{"formula": "CdIn2Se4 (cadmium indium selenide)", "sg": "I-42m", "case": "(101)-oriented surface, 5.2 Å thick", "xc": "PBE+D3", "EA [eV]": 4.80}
{"formula": "chalcopyrite silver aluminium sulfide(110) surface", "sg": "I-42d", "case": "4.0 Å thick", "expt.": "bulk AgAlS2 (chalcopyrite, I-42d): band gap 3.13 eV", "xc": "PBEsol+D3(BJ)", "computed bandgap energy [eV]": 2.66}
{"formula": "MgO", "sg": "Fm-3m", "case": "neutral Mg vacancy, 32-atom cell", "xc": "DFT (PBEsol)", "net spin magnetization integrated over the cell [μ_B]": 1.969, "largest local magnetic moment (spin contribution) [μ_B]": 0.192}
{"formula": "ordered W0.25Mo0.75S2", "sg": "Pmm2", "xc": "PBE0@PBE", "computed largest eigenvalue gap in the neighborhood of the Fermi level [eV]": 1.965, "computed HOMO-LUMO gap [eV]": 1.965}
{"formula": "CsRbClI(11-20) surface", "sg": "R3m", "case": "7.7 Å thick", "xc": "LAK", "ionization potential (IP) [eV]": 5.32}
{"formula": "ordered CuHg0.5Zn0.5(110) surface", "sg": "Pmmm", "case": "6.4 Å thick", "xc": "DFT (PBE)", "DOS within ~0.2 eV of EF [states/eV per atom]": 0.268}
{"formula": "stannite Cu2HgSnS4", "case": "neutral S(Sn) defect, 32-site supercell, all Δμ = 0 relative to the elemental phases", "xc": "MACE-MPA-0 (machine-learned potential)", "formation energy [eV]": 2.52}
{"formula": "L12 TiNi3", "sg": "Pm-3m", "expt.": "TiNi3 (P63/mmc): volume 11.67 Å³/atom (diffraction)", "xc": "DFT (PBE)", "cell volume per atom [Å3/atom]": 11.7}
{"formula": "YNbO4 (yttrium niobate)", "sg": "P21", "case": "(100)-oriented surface, 5.1 Å thick", "expt.": "bulk YNbO4 (C2/c): optical gap 4.3 eV (luminescence excitation spectrum)", "xc": "DFT (PBEsol)", "computed minimum direct band gap [eV]": 2.860}
{"formula": "HfSnO4", "sg": "Cmmm", "xc": "DFT (PBEsol)", "computed minimum direct band gap [eV]": 1.837}
{"formula": "SiO2 (silicon dioxide)", "sg": "Fddd", "case": "Sb(Si) defect, on 1 of 12 sublattice sites", "xc": "DFT (PBE)", "net spin magnetization integrated over the cell [μ_B]": 1, "largest local magnetic moment (spin contribution) [μ_B]": 0.351}
{"formula": "ZrSi2-type hafnium disilicide", "case": "neutral C(i) defect, supercell of 30 atoms, under hafnium-rich conditions", "xc": "PET-MAD-S 1.6 (machine-learned potential)", "formation energy [eV]": 2.17}